Task: estimate the HSE06 hybrid DFT result for MgZnO2 (space group Pmmn).
Answer: calculated energy band gap 4.19 eV
Measurements on MgZnO2 (alloy, P63mc) find a band gap of 4.5 eV (film).

Task: estimate the HSE06 hybrid DFT result for Na3In3SeS5 (space group P31m) (at 1.5 GPa).
Answer: calculated energy band gap 2.88 eV

Q: What does HSE06 hybrid DFT give for GeTe (space group Pnma)?
A: The calculated energy band gap is 0.95 eV.
Experimentally, GeTe (R3m) has an optical gap of 0.5 eV.

Q: What does HSE06 hybrid DFT give for Ba2SrMg (space group P4/mmm)?
A: The calculated energy band gap is 0.00 eV.

Q: What does HSE06 hybrid DFT give for ZnSiN₂ (zinc silicon nitride) (space group P3m1) (-0.75% uniaxial strain along [11-20])?
A: The calculated energy band gap is 2.07 eV.

Task: estimate the DFT-LDA result for MgZnPbSnSe4 (space group P2/m) (on the lattice of MgZnPbSnS4).
Answer: calculated energy band gap 0.00 eV

Q: What does r2SCAN meta-GGA give for La₂InSi (space group Fm-3m) (on the lattice of La2InGa)?
A: The calculated energy band gap is 0.00 eV.

Task: estimate the HSE06 hybrid DFT result for MoN₂ (molybdenum dinitride) (space group P-6m2).
Answer: calculated energy band gap 1.26 eV